Calculated properties

Formula	Space group	System	experiment	Theory	Remark	Result
fcc calcium	Fm-3m, #225	external pressure of 1 GPa	-	DFT-PBE	-	density of states within about 0.2 eV of the Fermi level 1.279 states/eV per atom; mean Fermi velocity 3.673 10⁵ m/s; Drude plasma energy (mean over directions) 4.097 eV; resistivity times mean free path, ρλ (mean over directions) 12.03 10⁻¹⁶ Ω m²
orthorhombic HfTaSi	Ima2, #46	-	-	WC	-	density of states within about 0.2 eV of the Fermi level 0.536 states/eV per atom
rock-salt ScBi	Fm-3m	-	-	DFT-PBE	-	density of states within about 0.2 eV of the Fermi level 0.199 states/eV per atom; mean Fermi velocity 6.060 10⁵ m/s; shear modulus (Hill average) 31.05 GPa; Young's modulus (Hill average) 79.20 GPa; elastic constant C11 132.4 GPa; elastic constant C12 21.99 GPa
tetragonal In2TiMoO6	P4/mmm, #123	lattice parameters set to Li2TiMoO6 values	-	DFT-r2SCAN	doubtful	density of states within about 0.2 eV of the Fermi level 0.457 states/eV per atom
CsCl-type rhodium aluminide	-	-	-	LDA (VWN)	-	density of states within about 0.2 eV of the Fermi level 0.273 states/eV per atom; mean Fermi velocity 5.667 10⁵ m/s
HgMnTe2	R3m	-	-	DFT-PBE	not the ground state; doubtful	density of states within about 0.2 eV of the Fermi level 0.083 states/eV per atom; spin polarisation near the Fermi level -6.90 %
L12 TiPd3	Pm-3m, #221	lattice parameters set to FePd3 values	-	DFT-PBEsol	doubtful	density of states within about 0.2 eV of the Fermi level 0.299 states/eV per atom
monoclinic Bi3Sb	Cm, #8	-	-	revPBE	doubtful	density of states within about 0.2 eV of the Fermi level 0.087 states/eV per atom
CoPd2Ni	P2/m	-	-	DFT-PBE	-	density of states within about 0.2 eV of the Fermi level 1.322 states/eV per atom; mean Fermi velocity 2.512 10⁵ m/s; spin polarisation near the Fermi level -76.95 %; largest spin moment on one atom 1.943 μB
rhombohedral In2NAs	R3m, #160	ε_biax = +0.8% in the (0001) plane	-	DFT-PBE	-	density of states within about 0.2 eV of the Fermi level 0.130 states/eV per atom; energy relative to the unstrained cell 0.901 meV/atom; mean in-plane stress, positive in tension 0.933 GPa
molybdenum	-	-	shear modulus = 120 GPa (polycrystal, arc-cast), Young's modulus = 325 GPa (bcc, 298 K), C11 = 465 GPa (body-centered cubic, quoted earlier experiment), C12 = 161.6 GPa (298 K, ultrasonic pulse superposition)	optB88-vdW	-	density of states within about 0.2 eV of the Fermi level 0.642 states/eV per atom; mean Fermi velocity 7.842 10⁵ m/s; shear modulus (Hill average) 115.0 GPa; Young's modulus (Hill average) 301.1 GPa; elastic constant C11 459.7 GPa; elastic constant C12 163.6 GPa
YbNi2SiGe	I4mm	-	-	DFT-PBE	-	density of states within about 0.2 eV of the Fermi level 0.617 states/eV per atom; shear modulus (Hill average) 45.75 GPa; Young's modulus (Hill average) 119.5 GPa; elastic constant C11 172.4 GPa; elastic constant C12 50.21 GPa; elastic constant C13 79.78 GPa
rhombohedral Ru2N	R-3m, #166	-	-	LAK	-	density of states within about 0.2 eV of the Fermi level 1.065 states/eV per atom; mean Fermi velocity 4.235 10⁵ m/s
trigonal Sn3Ge2Pb	P3m1, #156	-	-	WC	-	density of states within about 0.2 eV of the Fermi level 0.209 states/eV per atom
Ge5Si2C3	Cm	at 12 GPa	-	DFT-PBEsol	-	density of states within about 0.2 eV of the Fermi level 0.288 states/eV per atom
trigonal PdFe2Co	P3m1, #156	-	-	DFT-PBE	-	density of states within about 0.2 eV of the Fermi level 1.025 states/eV per atom; mean Fermi velocity 2.458 10⁵ m/s; spin polarisation near the Fermi level -69.75 %; largest spin moment on one atom 2.759 μB
hexagonal HfWN2	P-6m2, #187	lattice parameters set to TiWN2 values	-	DFT-r2SCAN	-	density of states within about 0.2 eV of the Fermi level 0.172 states/eV per atom; mean Fermi velocity 3.149 10⁵ m/s
rhombohedral TiCrC2	R-3m, #166	ε_biax = -1.6% in the (11-20) plane	-	DFT (LDA)	-	density of states within about 0.2 eV of the Fermi level 0.502 states/eV per atom; mean Fermi velocity 2.841 10⁵ m/s
molybdenum ditelluride	-	nanosheet	-	DFT-PBE	doubtful	density of states within about 0.2 eV of the Fermi level 0.194 states/eV per atom
orthorhombic IrRuGe2	Pmc2_1, #26	-	-	TPSS	-	density of states within about 0.2 eV of the Fermi level 0.403 states/eV per atom
HfMoS4	P-6m2	-	-	vdW-DF-C09	doubtful	density of states within about 0.2 eV of the Fermi level 0.139 states/eV per atom
trigonal Ba2ZrVS6	P-3m1, #164	-	-	DFT-PBE	-	density of states within about 0.2 eV of the Fermi level 0.363 states/eV per atom; spin polarisation near the Fermi level 57.48 %; largest spin moment on one atom 0.498 μB
CuIn	P-6m2	-	-	DFT-r2SCAN	-	density of states within about 0.2 eV of the Fermi level 0.290 states/eV per atom
rhombohedral AuZn3	R-3m, #166	-	-	DFT-PBEsol	-	density of states within about 0.2 eV of the Fermi level 0.275 states/eV per atom; mean Fermi velocity 10.17 10⁵ m/s